Calculated properties

We ran PET-MAD-S 1.6 (machine-learned potential) on ordered Ge<sub>0.25</sub>Si<sub>0.75</sub>O<sub>2</sub> (Cmmm) (-1.5% isotropic strain within the (010) plane) and found that its mean atomic volume is 7.9 Å³/atom. We ran PET-MAD-S 1.6 (machine-learned potential) on PbSn (F222) (-1% isotropic strain within the (100) plane) and found that its mean atomic volume is 29.8 Å³/atom. We ran PBE on InGaP2 (P3m1) and found that its mean atomic volume is 23.7 Å³/atom. We ran optB88-vdW on ordered Hf<sub>0.25</sub>Ti<sub>0.75</sub>O<sub>2</sub> (C222) and found that its mean atomic volume is 12.2 Å³/atom. When Ti<sub>4</sub>O<sub>5</sub> (I4/m) (at 3 gigapascals) is calculated with PET-OMAD-S (machine-learned potential), the mean atomic volume is 9.7 Å³/atom. We ran r2SCAN on TiIn (R-3m) and found that its mean atomic volume is 19.8 Å³/atom. When WMo7N8 (Cm) (at 9 GPa) is calculated with MACE-MPA-0 (machine-learned potential) (remark: doubtful), the mean atomic volume is 9.7 Å³/atom. We ran PET-MAD-S 1.6 (machine-learned potential) on WN (P6<sub>3</sub>mc) and found that its mean atomic volume is 11.8 Å³/atom. In experiments on WN (P-6m2), the volume is 10.23 Å³/atom (diffraction). We ran r²SCAN+D3(BJ) on ThPt<sub>2</sub>Ge<sub>2</sub> (P4/nmm) (+2% isotropic strain within the (001) plane) and found that its mean atomic volume is 19.1 Å³/atom. We ran PBEsol on ilmenite-type LiAsO3 (R-3) and found that its mean atomic volume is 9.6 Å³/atom. Experiment gives LiAsO3 (R-3) a volume of 9.48 Å³/atom (diffraction). When CuPt-ordered InGaAs2 (R3m) (+2% biaxial strain in the (0001) plane) is calculated with PBEsol, the mean atomic volume is 26.2 Å³/atom. We ran PBE on W<sub>2</sub>MoN<sub>3</sub> (P-6m2) and found that its mean atomic volume is 10.3 Å³/atom. We ran PET-OMat-S (machine-learned potential) on Mn<sub>3</sub>Co<sub>3</sub>AsSbP (P-6) (at 7.5 gigapascals) and found that its mean atomic volume is 12.6 Å³/atom. When cubic ZrO<sub>2</sub> (Fm-3m) is calculated with PBEsol, the mean atomic volume is 10.8 Å³/atom. When it is measured, the volume is 11.34 Å³/atom (diffraction). When Li<sub>4</sub>CaHgSn<sub>2</sub> (R-3m) is calculated with vdW-DF-cx, the mean atomic volume is 20.3 Å³/atom. When PdZrP<sub>2</sub> (P4/nmm) is calculated with r2SCAN, the mean atomic volume is 16.0 Å³/atom. When cubic BaZrO3 (Pm-3m) (at 9 GPa) is calculated with rigid-ion Morse (force field), the mean atomic volume is 14.1 Å³/atom. Measurements on BaZrO3 (Pm-3m) at ambient pressure find a volume of 14.73 Å³/atom (diffraction). When CsCu<sub>3</sub>S<sub>2</sub> (P-3m1) (-1.5% strain applied along the [1-100] axis) is calculated with PBE, the mean atomic volume is 28.5 Å³/atom. When AlAsO<sub>4</sub> (P3<sub>1</sub>21) (+1% isotropic strain within the (0001) plane) is calculated with PBE, the mean atomic volume is 14.8 Å³/atom. Experiment gives unstrained AlAsO4 (P3121) a volume of 13.68 Å³/atom (diffraction). We ran PBEsol on w-BN (P6<sub>3</sub>mc) (+0.8% isotropic strain within the (10-10) plane) and found that its mean atomic volume is 6.0 Å³/atom. As measured, unstrained BN (F-43m) has a volume of 5.91 Å³/atom (diffraction). We ran PET-OMat-S (machine-learned potential) on MoSiC<sub>2</sub> (P6<sub>3</sub>mc) (-1% strain applied along the [0001] axis) and found that its mean atomic volume is 11.6 Å³/atom. When NiCuAl<sub>2</sub> (Imm2) (+1% strain applied along the [001] axis) is calculated with PBEsol, the mean atomic volume is 12.7 Å³/atom. When MnFe3 (P-6m2) is calculated with PBEsol, the mean atomic volume is 9.9 Å³/atom. When RhCo (P-6m2) (+1.2% isotropic strain within the (10-10) plane) is calculated with PBEsol, the mean atomic volume is 12.5 Å³/atom. When Fe<sub>2</sub>Co<sub>3</sub>Ni<sub>3</sub> (P4mm) (+3% isotropic strain within the (001) plane) is calculated with EAM (force field), the mean atomic volume is 11.2 Å³/atom. When InGaS<sub>3</sub> (R32) is calculated with MACE-MPA-0 (machine-learned potential), the mean atomic volume is 20.7 Å³/atom. When AlOCl (Pmmn) (-2% strain applied along the [100] axis) is calculated with PBE+D3, the mean atomic volume is 14.9 Å³/atom. When unstrained AlOCl (Pmmn) is measured, the volume is 16.71 Å³/atom (diffraction). We ran PBEsol on ThCr2Si2-type LaCo2P2 (I4/mmm) (+3% biaxial strain in the (110) plane) and found that its mean atomic volume is 16.0 Å³/atom. When La<sub>2</sub>ScAl<sub>3</sub>S<sub>9</sub> (Cmmm) (at 6 gigapascals) is calculated with MACE-MPA-0 (machine-learned potential), the mean atomic volume is 19.0 Å³/atom. When Ti<sub>3</sub>Pd<sub>3</sub>GeSi<sub>2</sub> (P-62m) is calculated with PBEsol, the mean atomic volume is 14.8 Å³/atom. When Ni<sub>3</sub>GeSi<sub>2</sub> (Pm) (-1% strain applied along the [001] axis) is calculated with r2SCAN, the mean atomic volume is 11.9 Å³/atom. When SnSrZr2O6 (Cmmm) is calculated with SevenNet-0+D3(BJ) (machine-learned potential), the mean atomic volume is 14.1 Å³/atom.